Computed values

| compound | symmetry | system | theory | remark | result | observed |
|---|---|---|---|---|---|---|
| SnF3 | Fm-3m | - | r2SCAN+rVV10 | - | density 3.58 g/cm³; energy above competing phases 64 meV/atom; cohesive energy 4.11 eV/atom | - |
| bismuth cadmium selenide BiCdSe | #166 | - | r2SCAN+rVV10 | - | density 7.08 g/cm³; energy above competing phases 93 meV/atom; cohesive energy 2.58 eV/atom; states at Fermi level 0.01 per eV per atom | - |
| Zn$_{4}$AlPS$_{4}$ | #44 | - | DFT-r2SCAN | or more | hole mass in the heaviest direction 50 mₑ | - |
| inverse perovskite Ca$_{3}$PbO | - | - | r2SCAN+rVV10 | - | density 5.10 g/cm³; energy above competing phases -56 meV/atom; cohesive energy 4.32 eV/atom | - |
| Bi$_{3}$Te$_{2}$Cl$_{5}$ | #143 | - | r2SCAN+rVV10 | - | net magnetic moment 0.00 μB per atom | - |
| Bi2Sb2Te2S | R-3m | - | r2SCAN+D4 | - | volume 32.8 Å³ per atom | - |
| Ba$_{2}$SeCl$_{2}$ | #139 | - | r2SCAN+rVV10 | - | lowest optical vibration 45 cm⁻¹; top vibration frequency 212 cm⁻¹ | - |
| Sr$_{3}$NbSb$_{3}$O | #62 | gap: HSE06, wavelength: 589, thickness: 100 | DFT-r2SCAN | - | computed Kane energy of the transition across the least direct gap 0.36 eV | - |
| Ni5ZnSe | P4/mmm | - | DFT-r2SCAN | - | net magnetic moment 0.00 μB per atom | - |
| xenotime-type LuPO$_{4}$ | - | - | DD-r2SCANH with spin-orbit coupling | - | computed band gap 9.86 eV | band gap 8.27 eV (approximate value) |
| beryllium vanadium nitride Be$_{2}$VN$_{3}$ | #36 | temperature: 300, grain: 20 | Boltzmann equation in r2SCAN | - | mean lattice thermal conductivity at 300 K by the Boltzmann equation in r2SCAN 56.22 W/(m K); lattice thermal conductivity in its worst direction at 300 K by the Boltzmann equation in r2SCAN 54.11 W/(m K); ratio of the best direction's lattice thermal conductivity to the worst's at 300 K by the Boltzmann equation in r2SCAN 1.08; mean width of the phonons, as a share of their frequency, at 300 K by the Boltzmann equation in r2SCAN 0.4 %; share of the lattice thermal conductivity that is tunnelling between modes at 300 K by the Boltzmann equation in r2SCAN 0.0 %; lattice thermal conductivity in r2SCAN at 300 K in grains of 20 nm 13.3 W/(m K) | - |
| Na$_{2}$SeO$_{4}$ | #70 | - | r2SCAN+rVV10 | - | volume 13.5 Å³ per atom | volume 13.94 Å³/atom (diffraction) |
| Zn$_{2}$GaSbN$_{4}$ | #7 | - | DFT-r2SCAN | - | difference 1/ε∞ − 1/ε0 behind the cooling 0.0656 | - |
| MoAl11 | P-31m | - | DFT-r2SCAN | - | formation energy -0.07 eV per atom | - |
| CsUO$_{3}$Cl | #11 | - | Boltzmann equation in r2SCAN | - | mean lattice thermal conductivity at 300 K by the Boltzmann equation in r2SCAN 1.05 W/(m K) | - |
| intermetallic Ra$_{3}$Sr | #221 | - | anisotropic Eliashberg theory in r2SCAN | - | superconducting temperature by anisotropic Eliashberg theory in r2SCAN 0.0 K | - |
| MgTi$_{2}$CN$_{2}$ | #194 | - | DFT-r2SCAN | - | formation energy -1.29 eV per atom | - |
| yttrium hafnium fluoride YHfF$_{7}$ | #4 | - | DFT-r2SCAN | - | net magnetic moment 0.00 μB per atom | - |
| calcium yttrium phosphide CaY$_{5}$P$_{4}$ | #164 | - | a learned potential, which relaxed it where DFT didn't | - | volume, as a learned potential alone relaxes it 26.00 Å³ per atom; formation energy, as a learned potential alone relaxes it -1.441 eV per atom; energy above rivals, as a learned potential alone relaxes it 37 meV per atom | - |
| lithium platinum hydride Li$_{2}$PtH$_{3}$ | #71 | - | linear response in r2SCAN | - | electron-phonon coupling λ 0.35 | - |
| CaCl2 | Pca21 | - | DFT-r2SCAN | - | volume 25.2 Å³ per atom | CaCl2 (Pnnm): volume 28.09 Å³/atom (diffraction) |
| thorium zinc silicide ThZnSi | #194 | - | DFT-r2SCAN | - | resistivity at 300 K 19.2 μΩ cm | - |
| potassium tin arsenide KSnAs | #186 | temperature: 600, doping: 20 | a constant relaxation time in r2SCAN with spin-orbit coupling | - | Seebeck coefficient with 10²⁰ electrons per cm³ at 600 K from the bands alone -190 μV/K; Seebeck coefficient with 10²⁰ holes per cm³ at 600 K from the bands alone 159 μV/K | - |
| cesium manganese bromide Cs$_{2}$MnBr$_{6}$ | #225 | - | r2SCAN+U+rVV10, averaged at 300 K | - | mean hole mass 1.65 mₑ | - |
| BiSbTe$_{2}$S | #160 | - | optB86b-vdW | - | volume 30.6 Å³ per atom | - |
| calcium gold antimonide CaAuSb | #194 | - | DFT-r2SCAN | - | states at Fermi level 0.035 per eV per atom | - |
| sodium barium phosphide NaBaP | #129 | - | DFT-r2SCAN | without LO-TO splitting | highest zone-center phonon frequency 212 cm⁻¹ | - |
| alpha-MgH$_{2}$ | #136 | - | r2SCAN+rVV10 | - | formation energy -0.28 eV per atom | formation enthalpy -75.31 kJ/mol, or -0.2602 eV/atom |
| vanadium aluminum hydride V$_{6}$Al$_{2}$H$_{3}$ | #155 | - | DFT-r2SCAN | - | formation energy -0.27 eV per atom | - |
| NbO2(ClO2) | Pc | - | r2SCAN+rVV10 | - | volume 14.4 Å³ per atom | - |
| terbium silver selenide TbAgSe$_{2}$ | #19 | - | DD-r2SCANH | 4f levels left out | computed band gap 2.25 eV | - |
| rock-salt ScN | - | - | DFT-HSE06 | - | computed band gap 0.92 eV | band gap 0.9 eV |